Computed values

BaCdSbF (space group P4/nmm) by PBE → lattice constant a 4.642 Å, lattice constant c 9.928 Å [measured: a = 4.579 Å (single crystal, 200 K, single-crystal diffraction)]
TiMo2SiC4 (space group P3m1), Ta substituting for Mo (site 4 of 4), 8.33% Ta by r2SCAN → lattice constant a 3.200 Å, lattice constant c 22.19 Å, mean distance from the doped site to its 4 nearest neighbours 2.054 Å, change in volume per atom 0.425 %
WMoP3As (space group Cm, #8) by PBEsol → lattice constant a 11.29 Å, lattice constant b 3.164 Å, lattice constant c 5.038 Å
GeIn2Te4, two-dimensional crystal by r2SCAN → lattice constant a 4.255 Å, height between the outermost atoms 10.36 Å
Ga3AsP2 (space group P21, #4), Cd_Ga center (site 2 of 3), 1/12 substitution by PBEsol → lattice constant a 3.878 Å, lattice constant b 6.460 Å, lattice constant c 10.34 Å, mean distance from the doped site to its 4 nearest neighbours 2.503 Å, change in volume per atom 1.527 %
Zn6GaAl3O12 (space group Cm, #8) by PBE → lattice constant a 28.05 Å, lattice constant b 3.164 Å, lattice constant c 5.480 Å, density 5.029 g/cm³, mean distance to the nearest neighbour 1.949 Å, β of the conventional cell 93.73 °
NbW2MoS8 (space group P3m1, #156) by PBE+D3(BJ) → lattice constant a 3.187 Å, lattice constant c 24.05 Å
In2SeS (space group P63mc, #186) by PBE+D3(BJ) → lattice constant a 3.955 Å, lattice constant c 16.49 Å, density 5.064 g/cm³, mean distance to the nearest neighbour 2.598 Å, mean spacing of the layers 8.245 Å
L12 Fe3Pt (space group Pm-3m, #221), Co_Fe center, x_Co = 16.7% by PBE → lattice constant a 3.720 Å, mean distance from the doped site to its 12 nearest neighbours 2.630 Å, change in volume per atom -0.993 %
HfZrC2 (space group R-3m, #166) by PBEsol → lattice constant a 3.282 Å, lattice constant c 16.07 Å, density 9.762 g/cm³, mean distance to the nearest neighbour 2.317 Å, shortest distance between two atoms 2.313 Å
Sc2In3AlN6 (space group Pm), Si substituting for In (site 2 of 3), 1 in 6 by r2SCAN → lattice constant a 5.513 Å, lattice constant b 3.176 Å, lattice constant c 7.924 Å, mean distance from the doped site to its 6 nearest neighbours 2.164 Å, change in volume per atom -0.185 %
Ga2TeSe, sheet by PBE → lattice constant a 3.987 Å, lattice constant b 23.27 Å, mean distance to the nearest neighbour 2.526 Å, height between the outermost atoms 5.326 Å, mean distance from Se to its 3 nearest neighbours 2.526 Å
Sn3Ge2SiN8 (space group Pm, #6), C_N center (site 8 of 8), x_C = 6.25% by PBEsol → lattice constant a 8.344 Å, lattice constant b 3.227 Å, lattice constant c 8.436 Å, mean distance from the doped site to its nearest neighbour 1.834 Å, change in volume per atom 0.954 %
PbGe9 (space group Cm, #8) by PBEsol → lattice constant a 7.094 Å, lattice constant b 4.097 Å, lattice constant c 17.05 Å, density 5.827 g/cm³, mean distance to the nearest neighbour 2.483 Å, mean distance from Pb to its 4 nearest neighbours 2.657 Å
chalcopyrite CuInS2 (space group I-42d, #122), Hg_In center, 1/8 substitution by PBE → lattice constant a 5.568 Å, lattice constant c 11.28 Å, mean distance from the doped site to its 4 nearest neighbours 2.578 Å, change in volume per atom 0.001 %
HfTiCSi (space group Pmn21) by PBEsol → lattice constant a 3.040 Å, lattice constant b 6.955 Å, lattice constant c 5.096 Å, density 8.212 g/cm³, mean distance to the nearest neighbour 2.219 Å, shortest distance between two atoms 2.112 Å
In3GaGeTe5 (space group C2, #5) by r2SCAN → lattice constant a 7.481 Å, lattice constant b 21.64 Å, lattice constant c 4.322 Å
W3MoGe3Si5 (space group Cm, #8), Zn_Ge center (next to 1 Ge, 4 Si and 5 W), x_Zn = 16.7% by PBE → lattice constant a 8.062 Å, lattice constant b 4.612 Å, lattice constant c 9.233 Å, mean distance from the doped site to its 10 nearest neighbours 2.680 Å, change in volume per atom -0.043 %
ZnSiPAs (space group R3m, #160) by PBE → lattice constant a 3.898 Å, lattice constant c 19.38 Å, density 3.895 g/cm³, mean distance to the nearest neighbour 2.362 Å, shortest distance between two atoms 2.326 Å
MoPI (space group P63mc, #186), Te_I center, 1/8 substitution by r²SCAN+rVV10 → lattice constant a 3.392 Å, lattice constant c 12.64 Å, mean distance from the doped site to its 3 nearest neighbours 2.732 Å, change in volume per atom -0.113 %
ThRu2B2 (space group Fddd, #70) by r2SCAN → lattice constant a 6.525 Å, lattice constant b 9.021 Å, lattice constant c 10.10 Å
B20 NiSi, Al_Ni center, x_Al = 25% by PBE → lattice constant a 4.730 Å, mean distance from the doped site to its 7 nearest neighbours 2.538 Å, change in volume per atom 10.89 %
Cs2GeI6 (space group Fm-3m, #225) by PBEsol → lattice constant a 11.32 Å, density 5.032 g/cm³, mean distance to the nearest neighbour 3.043 Å, shortest distance between two atoms 2.768 Å
BAlN2 (space group P-4m2), Ge substituting for Al, under -1% of biaxial strain in the (001) plane (on the ordered crystal's own axes), 1 in 8 by PBEsol → lattice constant a 2.769 Å, lattice constant c 4.153 Å, mean distance from the doped site to its 4 nearest neighbours 1.843 Å, change in volume per atom 0.024 %
Cd2MnS3 (space group P3m1), P substituting for S (next to 3 Cd and 1 Mn), 1 in 12 by PBE (remark: not the ground state) → lattice constant a 4.124 Å, lattice constant c 9.984 Å, mean distance from the doped site to its 4 nearest neighbours 2.453 Å, change in volume per atom -0.580 %
Cd2HgS2Se (space group P3m1, #156) by r2SCAN → lattice constant a 4.233 Å, lattice constant c 10.38 Å
Ti3CN2 (space group P-3m1, #164) by PBE → lattice constant a 3.025 Å, lattice constant c 7.412 Å
Ga2CS (space group R3m, #160), As_S center, 1/7 substitution by PBE+D3(BJ) → lattice constant a 3.520 Å, lattice constant c 18.49 Å, mean distance from the doped site to its 4 nearest neighbours 2.410 Å, change in volume per atom 0.799 %
CoF2 (space group P42/mnm, #136) by PBEsol → lattice constant a 4.621 Å, lattice constant c 3.197 Å, density 4.715 g/cm³, mean distance to the nearest neighbour 1.985 Å, shortest distance between two atoms 1.985 Å [measured: a = 4.695, c = 3.179 Å (rutile), density = 4.43 g/cm³]
LaB2O4Cl (space group P-1), F substituting for O (site 3 of 4), 1 in 16 by PBEsol → lattice constant a 4.258 Å, lattice constant b 6.552 Å, lattice constant c 8.039 Å, mean distance from the doped site to its nearest neighbour 1.481 Å, change in volume per atom -0.321 %
GaAlN2 (space group P3m1, #156), C_N center (site 5 of 8), x_C = 4.17% by r2SCAN → lattice constant a 3.147 Å, lattice constant c 20.45 Å, mean distance from the doped site to its 4 nearest neighbours 1.949 Å, change in volume per atom 0.458 %
HfZrH4 (space group C2/m) by PBE → lattice constant a 5.581 Å, lattice constant b 3.513 Å, lattice constant c 5.601 Å, density 8.472 g/cm³, mean distance to the nearest neighbour 2.052 Å, β of the conventional cell 102.2 °